DFT results

With PBEsol, we obtain for ordered TiPdGe0.5Si0.5 (R3m) (under biaxial strain of +2.4% in the (0001) plane, other dimensions fixed) (remark: without LO-TO splitting) a maximum zone-center phonon frequency (no LO-TO splitting) of 303 cm⁻¹.
Calculations on Cu3VS3Se (R3m) (uniaxially strained by -0.75% along [11-20]) with HSE06 yield a theoretical electronic band gap of 1.93 eV.
With MS1, we obtain for GaBP2 (Pmc21) an E_f of -0.29 eV per atom.
Calculations on TiTa2W (Immm) with PBEsol+DMFT yield a maximum PM-phase persistent d-shell moment of 0.124 μ_B, a largest unscreened (instantaneous) d-shell local moment of 1.598 μ_B and a quasiparticle mass renormalization of 1.048.
Calculations on NaCa2AlS4 (I-42m) with DSH yield a theoretical Eg (direct) of 5.434 eV.
Calculations on V4AuAlC2 (P-6m2) with r2SCAN yield a resistivity ρ at 300 K of 26.4 uOhm cm.
Calculations on ScNiAl (P-62m) with PET-OMat-S (machine-learned potential) yield a lowest Γ-point phonon frequency excluding acoustic modes (imaginary reported as negative) of 151.7 cm⁻¹.
Calculations on Ca2TlInBr5Cl (P1) with MACE-MPA-0 (machine-learned potential) yield a bulk modulus of 18 GPa.
With r2SCAN, we obtain for MgLa2SiO6 (I4/m) ((001) plane strained biaxially by +1.2%) a volume per atom of 11.2 Å³/atom.
With r2SCAN+rVV10, we obtain for Ba2V3O9 (P21) a volume per atom of 14.5 Å³/atom. In experiments on it, the volume is 14.70 Å³/atom (diffraction).
Calculations on Ni3Se4O2 (R3) with r2SCAN+rVV10 yield an E_f of -0.28 eV per atom.
Calculations on CaPdAg4 (F-43m) with HISS yield a theoretical electronic band gap of 0.00 eV.
With PBEsol, we obtain for CaPb2SnTe4 (P2/m) (uniaxially strained by +1.2% along [001]) a volume per atom of 32.6 Å³/atom.
Calculations on Fr2NbSeI5 (I4mm) with r2SCAN yield a volume per atom of 44.2 Å³/atom.
Calculations on orthorhombic Cu3Ge ((010) plane strained biaxially by +3%) with PET-OMAD-S (machine-learned potential) (remark: without LO-TO splitting) yield a maximum zone-center phonon frequency (no LO-TO splitting) of 214 cm⁻¹.
Calculations on ScBiO3 (Cc) (under biaxial strain of +3% in the (001) plane, other dimensions fixed) with PBEsol yield a lowest Γ-point phonon frequency excluding acoustic modes (imaginary reported as negative) of 38.13 cm⁻¹.
Calculations on Ta4Ge3P (C2) with PBEsol yield a DOS within ~0.4 eV of EF of 0.691 states/eV per atom, a VRH shear modulus G of 66.58 GPa, an aggregate Young's modulus Y (VRH) of 177.9 GPa, a Γ-point frequency of the computational cell's topmost phonon branch of 365.2 cm⁻¹, a Hill-averaged Poisson ratio of 0.336 and a longitudinal acoustic velocity (polycrystalline average) of 4.758 km/s.
Calculations on Nd3PbN (Pm-3m) with MACE-MPA-0 (machine-learned potential) yield an E_f of -0.91 eV per atom.
Calculations on ilmenite-type ZnTiO3 ((0001) plane strained biaxially by +2.4%) with r2SCAN yield a cell parameter a of 5.193 angstrom, a unit-cell parameter c of 13.61 angstrom, a ρ of 5.055 g cm⁻³, a mean distance to the closest neighbouring atom of 1.921 angstrom, a minimum first-shell distance around Zn of 2.042 angstrom and a longest center-to-vertex distance in the Zn coordination polyhedron of 2.264 angstrom. As measured, unstrained ZnTiO3 (R-3) has a density of 5.16 g/cm³. As measured, unstrained ZnTiO3 (ilmenite, R-3) has a = 5.08, c = 13.933 Å.
Calculations on AgHg2GaTe4 (I-42m) ((001) plane strained biaxially by +1.2%) with PET-OMAD-S+D3(BJ) (machine-learned potential) (remark: without LO-TO splitting) yield a maximum zone-center phonon frequency (no LO-TO splitting) of 204 cm⁻¹.
With r2SCAN, we obtain for Tl4H3F (I4/mmm) an E_f of -0.10 eV per atom.
With PET-MAD-S 1.6 (machine-learned potential), we obtain for HfAlC2 (P4/mmm) (uniaxially strained by +2.4% along [001]) (remark: without LO-TO splitting) a maximum zone-center phonon frequency (no LO-TO splitting) of 648 cm⁻¹.
With PBEsol, we obtain for rutile-type IrO2 a c-axis resistivity–mean free path product of 15.45 10⁻¹⁶ Ω m².
With PBEsol, we obtain for Ni2GaSi (P4/mmm) an E_f of -0.46 eV per atom.
Calculations on TiPtSTe3 (Pm) with rVV10 yield a volume per atom of 25.7 Å³/atom.
Calculations on BaCu2GeS4 (P3121) (P = 3 GPa) with r2SCAN (remark: without LO-TO splitting) yield a maximum zone-center phonon frequency (no LO-TO splitting) of 409 cm⁻¹.
Calculations on CsInO2 (R-3m) with PBEsol yield a lowest Γ-point phonon frequency excluding acoustic modes (imaginary reported as negative) of 57.84 cm⁻¹, a mean electronic dielectric constant ε∞ of 4.633, a lattice thermal conductivity at 300 K, averaged over x, y and z of 5.329 W/mK, a phonon thermal conductivity perpendicular to the c-axis at 300 K of 6.247 W/mK, a lattice contribution to the c-axis thermal conductivity at 300 K of 3.491 W/mK and an average lattice thermal conductivity of the isotopically pure crystal at 300 K of 5.330 W/mK.
With vdW-DF3-opt1, we obtain for rhombohedral S (R-3) a lowest Γ-point phonon frequency excluding acoustic modes (imaginary reported as negative) of 108.0 cm⁻¹.
Calculations on BaSn2F6 (Immm) with r2SCAN+rVV10 yield an average electron effective mass of 0.79 m_0.
Calculations on H3OI (R3m) (on the lattice of H3OBr) with SevenNet-0+D3(BJ) (machine-learned potential) yield a lowest Γ-point phonon frequency excluding acoustic modes (imaginary reported as negative) of 177.0 cm⁻¹.
Calculations on Co2FeSn (P4/mmm) with TM yield a DOS within ~0.2 eV of EF of 0.449 states/eV per atom, a mean Fermi velocity ⟨vF⟩ of 4.145 10⁵ m/s, a spin polarisation near the Fermi level of -13.75 % and a maximum spin magnetic moment on a single atom of 2.922 μ_B.
Calculations on ordered In0.5Ga0.5N (P-4m2) ((100) plane strained biaxially by +1%) with SCAN0 yield a theoretical electronic band gap of 2.10 eV. In the lab, In0.5Ga0.5N (alloy, wurtzite, P63mc) shows a band gap of 1.75 eV (film, 295 K, optical absorption).